| Formula | Symmetry | Theory | Result | expt. |
|---|---|---|---|---|
| tetragonal AgIn5Se8 | P-42m | r2SCAN meta-GGA | ρ_calc 5.35 g/cc; decomposition energy (negative if stable) -1 meV/atom; cohesive energy Ec 3.15 eV/atom | - |
| K3NaFeCl6 | P21/m | r²SCAN+U+rVV10 | volume per atom 40.1 Å3/atom | K3NaFeCl6 (R-3c): volume = 25.49 Å³/atom (10 K, diffraction) |